When α-anhydrous cadmium sulfate in Pmn2_1 is calculated with r2SCAN+rVV10, the V/N is 12.0 Å³/atom. As measured, it has a volume of 12.12 Å³/atom (diffraction).
When TiIrCo2 in P4/mmm (-0.5% biaxial strain in the (110) plane) is calculated with PBEsol, the electronic DOS in a window of about ±0.2 eV centered on the Fermi energy is 1.046 states/eV per atom, the mean Fermi velocity ⟨vF⟩ is 3.148 10⁵ m/s, the E_strain is 1.179 meV atom⁻¹ and the average of the two in-plane principal stresses (tension taken as positive) is -2.712 GPa.
We ran PBEsol on PdNi6Al in P4/mmm (-0.8% biaxial strain in the (001) plane) and found that its magnetization M is 0.29 μB/atom.
We ran RPBE on Cd3MgS2Se2 in P3m1 and found that its C13 is 32.83 GPa, its C33 is 74.42 GPa and its C44 is 13.01 GPa.